Calculated properties

hybrid DFT (HSE06) predicts that a 2D sheet of copper(III) fluoride has a lattice parameter a of 5.024 Å and a thickness t measured between outermost atomic centres of 2.027 Å.

DFT (r2SCAN) gives Ba₂TiNbO₆ (space group P4/mmm) a lattice parameter a of 4.052 Å, a cell parameter along the c axis of 8.103 Å, a crystallographic density Dx of 6.382 g/cm^3, a mean distance to the closest neighbouring atom of 2.181 Å and an average distance from Ba to its 12 nearest neighbors of 2.866 Å.

TM predicts that SrPb₃Sb₂O (space group Imm2) has a ΔEf of -0.65 eV atom⁻¹.

DFT (PBEsol) predicts that RbMgBO₃ (space group P2₁3) has an energy at which optical absorption first reaches 10 per micrometre of 6.160 eV, a R(589 nm) of 6.473 %, a 589 nm refractive index of 1.683, an imaginary refractive index (589 nm) of 0.000, a 193 nm refractive index of 2.025 and an imaginary refractive index (193 nm) of 0.195.

DFT (PBEsol) gives Mn incorporated on the Pt sublattice (Mn_Pt) in PtAuCu₆ (space group P4/mmm) (site fraction 1/4) an electronic DOS in a window of about ±0.4 eV centered on the Fermi energy of 0.326 states/eV per atom, a spin polarization near EF of -20.05 %, a net spin magnetic moment per cell of 4.044 Bohr magnetons and a max. atomic spin moment ms of 3.663 Bohr magnetons.

DFT (PBEsol) predicts that the (10-10) facet of Ca₂Cu₃Ge (space group P6₃/mmc) (13.8 Å thick film) has a work function Φ of 2.66 eV.

r²SCAN50 predicts that P incorporated on the Se sublattice (P_Se) in Cs₂MnSe₂ (space group Ibam) (site fraction 1/12) (remark: not the ground state; doubtful) has a calculated maximum gap around the Fermi energy of 3.740 eV.

HISS gives Eu incorporated on the Y sublattice (Eu_Y) in Sr₃YRhO₆ (space group R-3c) (site fraction 1/4) (remark: doubtful) a calculated maximum gap around the Fermi energy of 4.041 eV.

DFT (r2SCAN) predicts that the neutral O vacancy (V_O) (next to 1 Ge) in LaAlGeO₅ (space group C2/c) (48-atom supercell) has an average outward movement of the atoms coordinating the defect site of -0.262 Å and a maximum change in position of a host atom of 0.343 Å.

SevenNet-l3i5 (machine-learned potential) predicts that the neutral Mg vacancy (V_Mg) in BaMgS₂O₈ (space group R-3) (48-atom cell, chemical potentials of the pure elements) has an E_f of 9.22 eV.

PET-MAD-S 1.6 (machine-learned potential) gives As incorporated on the Sb sublattice (As_Sb) (4-fold site) in La₂Ni₄GeSb₃ (space group P-4m2) (site fraction 1/12) a substitutional energy of -0.57 eV.

DFT (r2SCAN) predicts that the (100) facet of Mn₂Fe₅Co (space group I4mm) (9.8 Å thick film) (remark: doubtful) has a surface energy σ of 2.16 J/m^2.

DFT (r2SCAN) predicts that a (110)-oriented film of IrCoCuAl (ca. 8 Å thick, outermost aluminum exchanged for gallium) has an electronic DOS in a window of about ±0.2 eV centered on the Fermi energy of 0.597 states/eV per atom, a spin polarization near EF of -25.50 % and a max. atomic spin moment ms of 1.994 Bohr magnetons.

DFT (r2SCAN) predicts that the (100) surface of SrIn5 (space group Cmmm) (7.0 Å film) has a mean distance to the closest neighbouring atom of 3.195 Å, a separation of the film's two opposite outermost atomic planes of 5.566 Å and a closest atom–atom distance of 3.079 Å.

hybrid DFT (HSE06) gives the (110) facet of Ti₆C₅ (space group C2/m) (13.1 Å thick film) a work function Φ of 2.58 eV.

DFT (PBEsol) gives the (11-20) facet of Hf₄C₂AsS (space group P-6m2) (6.7 Å thick film) a work function Φ of 3.84 eV.

DFT (r2SCAN) gives ordered Ba₀.₅Ca₁.₅Ge (space group Pmc2₁) a V/N of 30.8 Å^3/atom.

r²SCAN+D3(BJ) gives the neutral Os vacancy (V_Os) in Sr₂OsH₆ (space group Fm-3m) (72-atom supercell) a net spin magnetic moment per cell of 2 Bohr magnetons and a max. atomic spin moment ms of 0.153 Bohr magnetons.

DFT (PBEsol) gives MnBi₂S₄ (space group I4₁/amd) a max. atomic spin moment ms of 3.958 Bohr magnetons.

DFT (r2SCAN) predicts that As incorporated on the Sb sublattice (As_Sb) in Zr₆IrSb₂ (space group P-62m) (8.33% As doping) has an electronic DOS in a window of about ±0.4 eV centered on the Fermi energy of 0.749 states/eV per atom.

DFT (r2SCAN) gives Re incorporated on the Ga sublattice (Re_Ga) in gallium phosphide (site fraction 1/16) a lattice parameter a of 5.448 Å, an average bond length at the dopant site (4 nearest neighbors) of 2.292 Å and a per-atom volume change ΔV/V0 of -0.205 %.

HISS predicts that the (110) facet of Ga₂GeSe (space group I-42d) (6.1 Å thick film) has an ionization potential of 5.32 eV.

DFT (PBEsol) gives ScRhCu2 (space group I4/mmm) a frequency of the lowest Γ-point optical mode (negative values denote imaginary frequencies) of 151.3 cm-1.

PBEsol+DMFT predicts that the (110) facet of RhCoZnAl (space group F-43m) (8.2 Å thick film) has a maximum dynamically screened moment of a d shell in the paramagnetic state of 1.070 Bohr magnetons, a largest unscreened (instantaneous) d-shell local moment of 1.571 Bohr magnetons and a quasiparticle mass enhancement factor m*/mb of 3.043.

hybrid DFT (HSE06) predicts that Ta3Ti2WRu6 (space group Imm2) has a calculated band gap of 0.00 eV.

RS-DDH gives P substituting for B (site 1 of 5) in MgB7 (space group C2/m) (1 in 56) a calculated maximum gap around the Fermi energy of 0.879 eV and a calculated HOMO-LUMO gap of 0.585 eV. As measured, undoped MgB7 (Imma) has a band gap of 1.9 eV (single crystal, UV-vis spectroscopy).

DFT-LDA gives a (001)-oriented film of Ag₈Zn₂Ga (thickness ≈ 12 Å, indices referred to the ordered cell) an electronic DOS in a window of about ±0.2 eV centered on the Fermi energy of 0.358 states/eV per atom.

SevenNet-l3i5 (machine-learned potential) predicts that Co incorporated on the Ir sublattice (Co_Ir) (site 2 of 2) in V₃MnIr₄ (space group Cmmm) (site fraction 1/16) has a substitutional energy of 0.43 eV.

DFT (r2SCAN) gives the (010) facet of ordered InP₀.₅As₀.₅ (space group Cm) (6.3 Å thick film) an ionization potential of 5.27 eV.

hybrid DFT (HSE06) gives Ni5In (space group Cmmm) a calculated band gap of 0.00 eV.

vdW-DF-C09 predicts that CaYAuAg (space group F-43m) has an electronic DOS in a window of about ±0.2 eV centered on the Fermi energy of 0.692 states/eV per atom and a Fermi-surface average of vF of 5.639 10⁵ m/s.

WC predicts that TiNb2Zn6 (space group P6/mmm) (remark: doubtful: it includes the strain energy of another functional's geometry) has a ΔEf of -0.07 eV atom⁻¹.